Computed values

Tl4CdI6 (P4/mnc)
functional: r2SCAN meta-GGA
a-axis lattice constant: 9.288 Å
unit-cell parameter c: 9.836 Å
experiment: a = 9.222, c = 9.603 Å (Tl4HgBr6 type)

marcasite-type CrSb2
functional: AM05
speed of sound for longitudinal waves: 4.46 km/s
speed of sound (shear): 2.60 km/s
Debye characteristic temperature: 305 K
experiment: Debye temperature 291.1 K (single crystal, calorimetric, T^3 fit of low-temperature heat capacity)

GdIn3 (Pm-3m)
functional: vdW-DF2
a-axis lattice constant: 4.855 Å
experiment: a = 4.61 Å (AuCu3 type, X-ray diffraction)

Na2Te (Fm-3m)
functional: optB88-vdW
a-axis lattice constant: 7.277 Å
experiment: a = 7.31 Å (fluorite, X-ray diffraction)

CoB (Pnma)
functional: revPBE
cell volume per atom: 7.8 Å³/atom
experiment: volume 7.86 Å³/atom (diffraction)

EuIrGe3 (I4mm)
functional: HSE06+D3
m_spin(Eu): 6.87 μ_B

wolframite InTaO4
functional: optB86b-vdW
c33: 289 GPa
c44: 74.2 GPa
c66: 70.9 GPa

GaP
functional: B3LYP
calculated minimum direct band gap: 2.58 eV
experiment: smallest direct gap 2.78 eV (E0 end point of the alloy series)